The (11-20) surface plane of wurtzite BeO (8.1 Å thick layer) was studied in PBEsol, where its ionization potential equals 7.37 eV. Within SevenNet-l3i5+D3(BJ) (machine-learned potential), In6TeSSe4 (Cm, #8) is found to have a lowest optical phonon at the zone centre (negative if imaginary) of 31.30 cm⁻¹. Sb substituting for Si (5-fold site) in LaRhSi3 (I4mm) (1 in 15) was studied in PBEsol, where its substitution energy equals 0.65 eV. Within PET-OMat-S (machine-learned potential), the (11-20) surface plane of InGa3C3 (P-6m2, #187) (3.4 Å thick layer) is found to have a surface energy of 1.02 J/m2. A 2D form of 6H-CdI2 (P-3m1, #164) (1L nanosheet) was studied in vdW-DF, where its electron affinity equals 4.17 eV. Within HSE06, YScN2 (P4/mmm, #123) is found to have a calculated band gap of 1.01 eV. Within LDA, a V(In) (q = 0) center (site 2 of 2) in bixbyite In2O3 (40-atom simulation cell, In-rich chemical potentials) (remark: doubtful: it includes the strain energy of another functional's geometry) is found to have a formation energy of 9.35 eV. Within PET-OMat-S (machine-learned potential), Na3AsP2H18 (P-3m1, #164) is found to have a shear modulus (Hill average) of 6.73 GPa, a Young's modulus (Hill average) of 17.81 GPa, a highest zone-centre vibration of the computed cell of 1954 cm⁻¹ and an energy of mixing from NaPH6 and NaAsH6 in the R-3m structure of -1.562 meV/atom. Zn substituting for Al (site 2 of 4) in Al4Se3S (P3m1) (1 in 16) was studied in HSE06 (remark: doubtful: the moment doesn't fit the electron count, so bands are partly filled on this k-mesh), where its calculated widest gap near the Fermi level equals 1.309 eV, its calculated gap between filled and empty levels equals 0.000 eV, its net spin moment of the cell equals 0.500 μB and its largest spin moment on one atom equals 0.054 μB. A P(Sn) center in alpha-Sn (Fd-3m, #227) (1 out of 32) was studied in PBEsol (remark: doubtful), where its density of states within about 0.4 eV of the Fermi level equals 0.148 states/eV per atom. GeBiSbTe4 (R3m) was studied in rev-vdW-DF2, where its lattice constant a equals 4.315 Å, its lattice constant c equals 41.54 Å, its density equals 6.795 g/cm³, its mean distance to the nearest neighbour equals 3.011 Å and its mean spacing of the layers equals 13.85 Å. Within PBE, a V(As) (q = 0) center in LiGaAsI (R3m, #160) (28-atom simulation cell) (remark: doubtful) is found to have a net spin moment of the cell of 0.328 μB and a largest spin moment on one atom of 0.033 μB. Within PBE+D3(BJ), MgZn3S2Se2 (Fmm2, #42) is found to have a volume of 22.0 Å³/atom. CaMg2WO6 (P2_1/c, #14) was studied in r2SCAN, where its energy of mixing from Ca3WO6 and Mg3WO6 in the P21/c structure equals 53.39 meV/atom. Within PBE, the (100) surface plane of Fe2SeTe (Pmmn, #59) (7.8 Å thick layer) is found to have a density of states within about 0.2 eV of the Fermi level of 1.111 states/eV per atom, a spin polarisation near the Fermi level of -30.57 % and a largest spin moment on one atom of 1.379 μB. In5Ga3N8 (P-4, #81) was studied in PBE, where its volume equals 14.3 Å³/atom. Within PBE, a Hg(In) center in Ag6InSn (P4/mmm, #123) (1 out of 4) (remark: doubtful: the k-mesh, or the interpolation on it, may be too coarse) is found to have a density of states within about 0.4 eV of the Fermi level of 0.276 states/eV per atom. Within rev-vdW-DF2, PdCo2Si6 (P-3m1, #164) is found to have a density of states within about 0.4 eV of the Fermi level of 0.277 states/eV per atom. LaCuOS (P4/nmm, #129) was studied in PBEsol, where its calculated smallest direct gap equals 1.573 eV. Experiment gives LaCuOS (P4/nmm) a band gap of 3.1 eV. Within PBEsol, a 2D form of BiSbTe3 is found to have a mean in-plane Young's modulus of the sheet of 55.01 N/m. A W(V) center in GaVC2 (R3m, #160) (1 out of 7) was studied in PBE (remark: doubtful), where its net spin moment of the cell equals 0.317 μB and its largest spin moment on one atom equals 0.046 μB. A V(Zn) (q = 0) center (site 2 of 2) in MgZn3O4 (I-42m, #121) (32-atom supercell, elemental reference states) was studied in PBEsol+D3 (remark: doubtful: it includes the strain energy of another functional's geometry), where its formation energy equals 6.24 eV. Within PBE, the (11-20) surface plane of CdZn3S2Se2 (P3m1, #156) (4.0 Å thick layer) is found to have an ionization potential of 6.01 eV. Within PBE, In3GaP4 (P-43m) is found to have a volume of 25.0 Å³/atom.